First-principles data

According to HSE06, Al4 Pt2 W1 (R-3m) has a formation enthalpy of -0.7 eV/atom.
At the LDA level, Al3 Co2 Pt1 (P4/mmm) shows a DOS within ~0.2 eV of E_F of 0.354 states/eV per atom, a G_VRH of 104.8 GPa, an E_Hill of 268.8 GPa, a C11 of 374.8 GPa, a C12 of 88.76 GPa and a C13 of 167.1 GPa.
According to r²SCAN, Hg2 P4 Si1 Sn1 (I-4) has an average volume per atom of 23 Å^3/atom.
According to r²SCAN, Ag1 Co1 Ta1 (Cmcm) (+0.8% uniaxial strain along [010]) has a DOS within ~0.2 eV of E_F of 0.572 states/eV per atom, an E_strain of 0.389 meV per atom and an applied uniaxial stress (σ > 0 for tension) of 1.184 GPa.
At the GW (G0W0 from r2SCAN) level, Ba2 Cr2 Cu2 S5 Te1 (Pm) shows a calculated band gap E_g of 1.1 eV.
At the GGA-PBEsol level, Cu3 O5 Sr2 (Cmmm) (-1% biaxial strain in the (010) plane) shows a DOS within ~0.2 eV of E_F of 0.311 states/eV per atom, an E_strain of 1.419 meV per atom and a half-trace of the in-plane stress tensor (compression negative) of -1.717 GPa.
At the GGA-PBEsol level, Al1 Li1 O4 Zn2 (I-42m) (remark: without LO-TO splitting) shows a maximum zone-center phonon frequency (no LO-TO splitting) of 699 1/cm.
According to DSH, Xe (xenon) (Im-3m) has a calculated band gap E_g of 10.3 eV. In the lab, Xe (Fm-3m) shows a band gap of 9.29 eV.
At the PBEsol+DMFT level, Al1 Ni1 O3 (R3c) shows a largest lasting magnetic moment of any d shell in the paramagnetic regime of 0.779 μ_B, a max. d-shell μ_inst of 1.423 μ_B and a QP mass enhancement of 2.771.
According to GGA-PBEsol, IrRh3Pt12 (Imm2) has a formation enthalpy of 0.3 eV/atom.
At the r²SCAN level, Ag8Li (P-3m1) (-2.25% uniaxial strain along [0001]) (remark: doubtful) shows an E_strain of 3.463 meV per atom.
According to LDA+U, Fe7Pb7F34 (C2/m) (remark: not the ground state) has a net spin moment of 0.7 μB/atom.
According to r²SCAN, Li4 Zn3 (P6/mmm) has a DOS within ~0.2 eV of E_F of 0.313 states/eV per atom and an E − E(I4/mmm) of -53.87 meV per atom.
At the GGA-PBEsol level, Np1 Si3 (P4/mmm) (+0.8% biaxial strain in the (001) plane) shows a DOS within ~0.4 eV of E_F of 1.136 states/eV per atom, a highest spin magnetic moment among all atomic sites of 2.420 μ_B, an E_strain of 1.802 meV per atom and a half-trace of the in-plane stress tensor (compression negative) of 2.207 GPa.
According to HSE03, C14H20CuF12N2O2 (P2/c) (at 1.5 GPa) has a net spin moment of 0.0 μB/atom.
At the r2SCAN+D3(BJ) level, Nb5 S2 (I4/mmm) shows a formation enthalpy of -0.7 eV/atom.